[r2SCAN meta-GGA] TlSe-type thallium indium sulfide (space group I4/mcm): ρ = 6.090 g/cm³, average nearest-neighbor distance ⟨d_NN⟩ = 2.711 Å, cell length a = 7.900 Å, cell length c = 6.699 Å, avg. NN distance at the S site (2 neighbors) = 2.499 Å
[DFT-LDA] HfSiO₄ (hafnium orthosilicate) (space group I4̄m2): calculated direct band gap = 3.993 eV
[HSEsol] Pb2SSe, sheet, +1% uniaxial strain along a shortest lattice vector (remark: doubtful): electron affinity (EA) = 3.07 eV
[DFT (PBEsol)] YRh₅ (space group P6/mmm): V/N = 16.3 Å^3/atom [measured: volume 16.38 Å³/atom (diffraction)]
[DFT (PBE)] In₆SbAs₂P₃ (space group P31m): min. optical phonon freq. at Γ (imag. as negative) = 42.86 cm^-1
[PBE+U] CsRb3V2F12 (space group P-4m2): magnetic moment per atom = 0.11 Bohr magnetons per atom
[DFT (PBE)] ZrSn₃S₈, 2D sheet, biaxial in-plane strain ε = -2.4%: calculated energy band gap = 0.60 eV
[HSE06@PBE] Li₂NbBiO₆ (space group R3̄), (0001) in-plane biaxial strain of +2.4%: calculated direct band gap = 3.126 eV
[PET-MAD-S 1.6+D3(BJ) (machine-learned potential)] 4H-carborundum (space group P6₃mc), starting from the P63mc structure: total-energy difference E − E_R3m = 2.10 meV atom⁻¹
[GFN1-xTB (tight binding)] SnSi₅C₆ (space group P3m1): hole effective mass (harmonic mean over directions) = 1.193 m_0, shear modulus (VRH average) = 123.8 GPa, Hill-averaged Young's modulus = 308.1 GPa, elastic stiffness constant C11 = 396.1 GPa, elastic stiffness constant C12 = 127.3 GPa
[PW91] GaS (gallium monosulfide), 2D sheet, lattice fixed to that of GaSe: electron affinity (EA) = 4.85 eV
[DFT (PBEsol)] KLiTaNbSe₆ (space group R3): effective mass of electrons = 0.44 m_0
[DFT (PBE)] BaSi2 (space group P-3m1), on the lattice of CaSi2 (remark: doubtful): average v_F = 5.911 10⁵ m/s
[r2SCAN meta-GGA] AgInBi (space group Imm2), uniaxial ε_[010] = +2%, ε_⊥ = 0 (remark: doubtful): energy relative to the unstrained structure = 1.829 meV atom⁻¹
[r2SCAN meta-GGA] HfZr₃N₄ (space group C2/m): formation energy from the elements = -2.00 eV/atom
[DFT (PBE)] SiGe (space group P3m1), -1.5% strain applied along the [11̄00] axis: min. optical phonon freq. at Γ (imag. as negative) = 61.10 cm^-1
[WC] L21 MnPd₂Ge, +3% biaxial (001) strain at constant perpendicular cell length: magnetic moment per atom = 1.05 Bohr magnetons per atom [measured: unstrained MnPd2Ge (L2_1, Fm-3m): saturation moment per atom 0.8 μB (additional phase present)]
[SevenNet-l3i5 (machine-learned potential)] ZnGaPS (space group R3m), (0001) in-plane biaxial strain of -0.5%: energy relative to the unstrained structure = 0.443 meV atom⁻¹, average in-plane stress (σ_xx + σ_yy)/2 (tensile > 0) = -0.696 GPa
[PBE+U] LuGd₂Ru₄Ge₄ (space group Immm): magnetic moment per atom = 1.30 Bohr magnetons per atom
[DFT (PBE)] WNb3 (space group P4/mmm), +0.8% biaxial strain in the (100) plane: near-Fermi-level density of states (DOS, window half-width ≈ 0.2 eV) = 1.079 states/eV per atom
[DFT (PBEsol)] HfZr₂TiO₈ (space group Cm), -3.6% strain applied along the [100] axis: energy relative to the unstrained structure = 5.749 meV atom⁻¹, uniaxial stress σ (positive in tension) = -3.680 GPa
[PBEsol+U] CuCrO₂ (copper(I) chromite) (space group C2/m): maximum spin magnetic moment on a single atom = 2.749 μB [measured: CuCrO2 (R-3m): ordered moment 2.8 μB (for Cr, give or take 0.2, the largest moment of an elliptical helix, at 5 K, by neutron diffraction, on a single crystal)]
[HSE06@PBE] GeSi₅ (space group P3m1): calculated energy band gap = 1.13 eV
[LAK] MgSn2O5 (space group Cmcm): formation energy from the elements = -2.24 eV/atom